Compound, Symmetry, System, Theory, Remark, Result, observed
Sn4Fe3Ru, R3, -, DFT (LDA), -, ΔEf 0.1 eV atom⁻¹, -
Si6C5, C2/m, -, vdW-DF-cx, -, calculated band gap Eg 0.0 eV, -
AlGa5N2P4, Cm, -3% uniaxial strain along [010], MACE-MPA-0 (machine-learned potential), -, atomic volume 17 Å³ per atom, -
SnSi5, P3m1, -, GW (G₀W₀@PBE), -, "calculated direct gap Eg,dir 0.978 eV", -
Ge2SbGaTe5, P3m1, +1.5% biaxial strain in the (0001) plane, rev-vdW-DF2, -, ε⊥ (normal to the (0001) plane) -1.769 %, -
Al2CoTa, I-4m2, -, MACE-MPA-0 (machine-learned potential), -, modulus of rigidity (Hill average) 45.93 GPa; aggregate Young's modulus Y (VRH) 126.1 GPa; C11 213.7 GPa; C12 184.6 GPa; C13 135.1 GPa; C33 182.6 GPa, -
Al2InN3, Cm, -0.8% biaxial strain in the (100) plane, DFT-PBE, -, atomic volume 12 Å³ per atom, -
ordered Sn0.375Ge0.625, Pm, +0.5% biaxial strain in the (001) plane, RPBE, -, atomic volume 30 Å³ per atom, -
Fe4Sr4O11, Cmmm, "-3% uniaxial strain along [001], other dimensions held", DFT-PBEsol, -, DOS within ~0.4 eV of EF 0.391 states/eV per atom; near-EF spin polarization -31.04 %; maximum site-projected spin moment 2.645 μ_B; E_strain 9.556 meV atom⁻¹; tension-positive uniaxial stress -9.086 GPa, "unstrained Fe4Sr4O11 (Cmmm): ordered moment 3.55 μB (for Fe, the largest, as the other Fe site stays paramagnetic)"
Ti4S4SeTe3, Pm, -, r2SCAN+D3(BJ), -, density 4.627 g cm⁻³; mean nearest-neighbor separation 2.513 Å; unit cell dimension a 6.027 Å; b lattice parameter 3.449 Å; cell length c 13.50 Å; cell angle beta (conventional cell) 91.64 degrees, -
ordered Cu2P0.5As0.5, P4mm, -, DFT (LDA), doubtful: it includes the strain energy of another functional's geometry, ΔEf 0.0 eV atom⁻¹, -
lanthanum aluminum oxide, Cmcm, -, DFT-PBEsol, -, atomic volume 15 Å³ per atom, LaAlO3 (Pm-3m): volume 11.11 Å³/atom (diffraction)